Calculated properties

We ran r2SCAN+rVV10 on HfSn4Se10 (space group P-3m1) (-1% biaxial strain in the (0001) plane) and found that its directionally averaged hole effective mass (harmonic mean) is 0.306 mₑ. When Hf5Mn4Co (space group P4/mmm) is calculated with MACE-MPA-0 (machine-learned potential), the arithmetic mean of the Voigt and Reuss shear moduli is 78.31 GPa, the polycrystalline Young's modulus (Hill) is 196.3 GPa, the elastic tensor component C11 is 254.0 GPa, the elastic tensor component C12 is 78.40 GPa, the elastic tensor component C13 is 73.71 GPa and the elastic tensor component C33 is 236.3 GPa. We ran HSE06 on wurtzite ZnS (space group P6_3mc) (+1.5% biaxial strain in the (11-20) plane) and found that its calculated Eg (direct) is 3.197 eV. When unstrained ZnS (2H, P63mc) is measured, the band gap is 3.91 eV (2 K, gap at Gamma). When C4H24Cl2N8NiO8Te4 (space group P-1) is calculated with HSE06, the largest on-site spin moment is 1.411 μB. When Ta2O5 (space group C2/m) (+1.2% uniaxial strain along [100]) is calculated with DD-r2SCANH, the calculated Eg (direct) is 5.945 eV. Experiment gives unstrained Ta2O5 (Amm2) a band gap of 4.0 eV (powder, diffuse reflectance). When CoNiCu3 (space group Imm2) is calculated with EAM (force field), the arithmetic mean of the Voigt and Reuss shear moduli is 64.42 GPa, the polycrystalline Young's modulus (Hill) is 166.2 GPa, the polycrystalline Poisson's ratio ν (Hill average) is 0.290, the longitudinal acoustic velocity (polycrystalline average) is 4.940 km/s, the polycrystalline transverse sound velocity is 2.688 km/s and the elastic Debye temperature θD is 395.7 K. When TiPtSn (space group P6_3/mmc) is calculated with HSE06, the calculated bandgap energy is 0.00 eV. When RbRuS2 (space group C2/c) is calculated with TM, the calculated bandgap energy is 0.00 eV.